DFT results

According to PET-MAD-S 1.6 (machine-learned potential), RhSi₆Sr (space group #123) (remark: without LO-TO splitting) has a highest zone-center phonon frequency of 440 cm-1.
At the r2SCAN meta-GGA level, Cl₄Fr₅H (space group #87) (remark: doubtful) shows a hole mass (harmonic mean over directions) of 2.493 m_e.
According to r2SCAN meta-GGA, Br₆PtRa (space group #166) has a density of 5.814 g/cm³, a mean distance to the nearest neighbour of 2.610 Å, a lattice constant a of 10.24 Å, a lattice constant c of 8.492 Å and a mean distance from the Pt site to its 6 nearest neighbours of 2.491 Å.
At the HSE06 hybrid DFT level, CsLiMnTe₂ (space group #119) (+0.8% (001) biaxial strain) (remark: not the ground state) shows a lowest optical phonon at the zone centre (negative if imaginary) of 43.76 cm⁻¹.
At the HSE06 hybrid DFT level, Cs₂SiZn (space group #63) shows a formation energy of 0.00 eV/atom.
At the SevenNet-0 (machine-learned potential) level, ordered Hf₀.₅Ti₀.₅Ru (space group #225) (+2.4% (001) biaxial strain) shows an energy relative to the unstrained cell of 10.79 meV/atom and a mean in-plane stress, positive in tension of 4.633 GPa.
At the PET-OMat-S (machine-learned potential) level, La₄Na₂OS₁₁Ta₂ (space group #1) (under 6 GPa pressure) shows a volume of 20.8 Å³/atom.
According to DFT-LDA, Cu2Si (space group Cmcm) has a formation energy of -0.05 eV/atom.
According to r2SCAN meta-GGA, Cs₂F₅OP (space group #107) has a mean electron effective mass of 0.54 m_e.
According to DFT-LDA, B3 OZn (uniaxial strain ∥ [001]: +1.2%) (remark: without LO-TO splitting) has a highest zone-center phonon frequency of 414 cm-1. When OZn (P63mc) is measured, the highest zone-centre phonon is 552 cm⁻¹ (the silent B1 mode, at 10 K, by inelastic neutron scattering, on a single crystal).
According to PET-OMAD-S (machine-learned potential), α-CaF₂ (uniaxial strain ∥ [111]: -0.75%) has a volume of 13.2 Å³/atom. In experiments on unstrained CaF2 (Fm-3m), the volume is 13.50 Å³/atom (100 K, diffraction).
According to GGA-PBEsol, PdNiP (space group P-62m) (on the lattice of FeNiP) has a lowest optical phonon at the zone centre (negative if imaginary) of 148.2 cm⁻¹.